{"formula": "α-Ga2O3", "sg": "R-3c, no. 167", "case": "(0001) face, 9.0 Å thick layer", "xc": "PBE+D3(BJ)", "electron affinity χ [eV]": 4.10, "experiment": "Ga2O3 (C2/m): electron affinity 4 eV (approximate)"}
{"formula": "Ge2SSe", "sg": "P21/m, no. 11", "case": "sheet, layer count 1", "xc": "rVV10", "electron affinity χ [eV]": 3.44}
{"formula": "Sn3S2Se4", "sg": "Cm, no. 8", "case": "sheet, 2L", "xc": "r2SCAN+rVV10", "remark": "doubtful", "electron affinity χ [eV]": 5.19}
{"formula": "InS", "sg": "P63/mmc", "case": "sheet, 2 layers", "xc": "DFT-PBEsol", "electron affinity χ [eV]": 4.75}
{"formula": "wurtzite-derived MgGeN2", "case": "(010) face, 16.6 Å thick layer", "xc": "PBE+D3", "electron affinity χ [eV]": 3.19}
{"formula": "SnPtS2Se2", "sg": "C2/m, no. 12", "case": "sheet, layer count 1", "xc": "PBE+D3(BJ)", "electron affinity χ [eV]": 4.68}
{"formula": "HfZrO4", "sg": "I41/a, no. 88", "case": "(110) face, 7.1 Å thick layer", "xc": "DFT-PBEsol", "electron affinity χ [eV]": 2.33}
{"formula": "WMoSe4", "sg": "Pmma, no. 51", "case": "sheet, layer count 1", "xc": "HSEsol", "electron affinity χ [eV]": 3.58}
{"formula": "Y2ScAlO6", "sg": "P-6m2, no. 187", "case": "(11-20) face, 5.3 Å thick layer", "xc": "DFT (LDA)", "electron affinity χ [eV]": 2.24}
{"formula": "2H-WS2", "sg": "P63/mmc", "case": "sheet, 1 layer", "xc": "HSE06@PBE", "electron affinity χ [eV]": 3.45, "experiment": "WS2 (R3m): electron affinity 3.62 eV (film, 1 layer, inverse photoemission with UPS)"}
{"formula": "stishovite (SiO2)", "sg": "P42/mnm, no. 136", "case": "(001) face, 4.0 Å thick layer", "xc": "PBE+D3(BJ)", "electron affinity χ [eV]": 5.01, "experiment": "SiO2 (amorphous): electron affinity 0.9 eV (300 K, approximate)"}
{"formula": "Hf3ZrSe8", "sg": "P2/m, no. 10", "case": "sheet, 2L", "xc": "PBE+D3(BJ)", "electron affinity χ [eV]": 5.10}
{"formula": "ThGeO4", "sg": "I41/a, no. 88", "case": "(001) face, 8.6 Å thick layer", "xc": "DFT-HSE06", "electron affinity χ [eV]": 2.29}
{"formula": "vacancy-ordered double perovskite Cs2PbCl6", "case": "(110) face, 15.3 Å thick layer", "xc": "PW91", "electron affinity χ [eV]": 5.95}
{"formula": "ZnS", "case": "(10-10) film, thickness ~13 Å, O replacing the outermost S atoms", "xc": "HSE06@PBE", "electron affinity χ [eV]": 3.71}
{"formula": "CdZrCSe", "sg": "P3m1", "case": "(11-20) surface, 8.0 Å film", "xc": "DFT-r2SCAN", "electron affinity χ [eV]": 3.61}